Simulation summary

In experiments on Pd2Si (P-62m), the formation enthalpy is -240 kJ/mol (298 K). According to r2SCAN, Pd2Si (space group Pnma) has a ΔHf of -0.68 eV/atom. According to r2SCAN, CeHgF6 (space group P2_1/m, No. 11) (NSP calculation) has a K0 of 70 GPa. At the r2SCAN level, BaNiCuP4 (space group I-4m2, No. 119) shows a volume of 18.1 Å3/atom. At the HSE06 level, Na2ZnS2 (space group P-4m2, No. 115) shows a calculated minimum direct band gap of 2.92 eV. At the r2SCAN+rVV10 level, VCl2 (space group Pnnm, No. 58) shows a volume of 20.4 Å3/atom. At the r2SCAN level, BaBeAsH (space group P4/nmm) shows a ΔHf of -0.73 eV/atom. In experiments on K3B6O10Br (R3m), the volume is 13.12 Å³/atom (296 K, diffraction). According to PBE, K3B6O10Br (space group R3m) has a volume of 13.6 Å3/atom. At the vdW-DF-cx level, KCaBiI6 (space group R3, No. 146) shows a calculated band-gap energy of 2.47 eV.